Formula & Space group & Case & Functional & Remark & Result & experimental value \\
\hline
MgCuNF & P3m1 & - & PBE & - & lowest optical phonon frequency at Γ (imaginary shown as negative) -80.89 cm-1 & - \\
CoAg & P-6m2 & -3.6% uniaxial strain along [1-100] & EAM (force field) & - & V/N 14 Å³ per atom & - \\
HfTe2 & P63/mmc & - & LDA & without LO-TO splitting & highest phonon wavenumber at q = 0 (without LO–TO splitting) 187 cm-1 & - \\
W4FeNiB4 & C2/m & -3% biaxial strain in the (100) plane & PBEsol & - & lattice parameter a 8.536 Å; b-axis length 3.070 Å; c lattice constant 8.140 Å; density ρ 15.14 g/cm3; mean nearest-neighbor separation 2.062 Å; distance from nickel to the closest atom in its first coordination shell 2.061 Å & - \\
Fe2CoNi & P4/mmm & -1.5% uniaxial strain along [100] & LDA & - & DOS(EF) 1.307 states/eV per atom; average band velocity magnitude at EF 2.696 10⁵ m/s; electron spin polarization in an energy window around EF -12.57 %; maximum local spin moment 2.382 Bohr magnetons & - \\
HfZrTiGeO8 & I-4 & - & PBE & - & computed electronic band gap 3.2 eV & - \\
Rb3Cl2Br & P-6m2 & +2.4% uniaxial strain along [0001], other dimensions held & HSE06@PBE & - & computed electronic band gap 5.2 eV & - \\
CdZnF4 & - & 2D sheet, +3.6% uniaxial strain along a shortest lattice vector & LAK & - & E_vac − E_VBM 9.1 eV & - \\
LiMgPt4 & P-6 & - & PW91 & - & average DOS within approximately ±0.2 eV of the Fermi level 0.492 states/eV per atom & - \\
BaNi2GeSn & I4mm & - & r2SCAN & - & average DOS within approximately ±0.2 eV of the Fermi level 0.615 states/eV per atom & - \\
CoCuGe2 & Pmn21 & - & PET-OMat-S (machine-learned potential) & - & formation energy per atom 0.0 eV/atom & - \\
ScIn2AlN4 & P-42m & - & MACE-MPA-0+D3(BJ) (machine-learned potential) & - & V/N 14 Å³ per atom & - \\
K2BrI & P4/mmm & +6.75% shear strain between [100] and [001] & LDA & - & E_strain 3.095 meV atom⁻¹; shear stress τ 0.467 GPa & - \\
MoVSe4 & Cmmm & - & WC & - & magnetic moment per atom 0.1 μB per atom & - \\
chalcopyrite CdGeAs2 & I-42d & - & SCAN & - & V/N 25 Å³ per atom & - \\
B33 HfPt & - & - & PBE & - & V/N 19 Å³ per atom & HfPt (Pm-3m): volume 16.85 Å³/atom (diffraction) \\
TaNb3As2P2 & Pmm2 & - & PBEsol & - & formation energy per atom -0.9 eV/atom & - \\
In5P2As2Sb & I-4m2 & - & PBE & - & formation energy per atom -0.2 eV/atom & - \\
Co6ZrNiGe5 & P-6m2 & - & rev-vdW-DF2 & doubtful & average DOS within approximately ±0.4 eV of the Fermi level 1.011 states/eV per atom; electron spin polarization in an energy window around EF -5.70 % & - \\
ZnSnO3 & R32 & +2% biaxial strain in the (0001) plane, other dimensions held & MACE-MPA-0 (machine-learned potential) & - & E_strain 10.80 meV atom⁻¹; average in-plane stress (tensile positive) 6.959 GPa & - \\
MnFePd6 & P4/mmm & -1.5% biaxial strain in the (001) plane & RPBE & - & average DOS within approximately ±0.2 eV of the Fermi level 0.666 states/eV per atom; electron spin polarization in an energy window around EF -24.11 %; maximum local spin moment 4.007 Bohr magnetons & - \\
D019 Ti3In & - & - & rev-vdW-DF2 & doubtful: it includes the strain energy of another functional's geometry & formation energy per atom -0.1 eV/atom & - \\
half-Heusler TiPtGe & - & +1% biaxial strain in the (111) plane & LDA & - & computed electronic band gap 0.8 eV & - \\
ordered inverse spinel Mg2TiO4 & - & -1.5% biaxial strain in the (001) plane & rigid-ion Morse (force field) & - & V/N 11 Å³ per atom & - \\
CdMnTi2O6 & R3 & +3.6% shear strain between [11-20] and [0001] & SevenNet-0 (machine-learned potential) & - & E_strain 1.597 meV atom⁻¹; shear stress τ 1.219 GPa & - \\
2H-SiC & - & - & PBE & - & K0 213 GPa & SiC (β (cubic), F-43m): bulk modulus 224 GPa \\
PdNiGe & Amm2 & - & r2SCAN & - & V/N 14 Å³ per atom & - \\
HfSi5N8 & I-4 & +0.8% uniaxial strain along [001] & PET-MAD-S 1.6 (machine-learned potential) & - & V/N 10 Å³ per atom & - \\
Ti4PtSi3 & Pm & - & PBE & - & average DOS within approximately ±0.2 eV of the Fermi level 0.801 states/eV per atom & - \\
K2BiAsSnS6 & P3 & - & r2SCAN & - & formation energy per atom -0.7 eV/atom & - \\
sanmartinite (ZnWO4) & - & +1% biaxial strain in the (001) plane, other dimensions held & PBE & - & mean nearest-neighbor separation 1.896 Å; distance from tungsten to the closest atom in its first coordination shell 1.815 Å; longest W–X distance (X = first-shell neighbor) 2.165 Å & - \\
Ta2NbSi6 & C222 & - & r2SCAN & - & density ρ 7.950 g/cm3; mean nearest-neighbor separation 2.568 Å; lattice parameter a 4.786 Å; b-axis length 8.290 Å; c lattice constant 6.563 Å; mean bond length between the Nb site and its 10 nearest neighbours 2.699 Å & - \\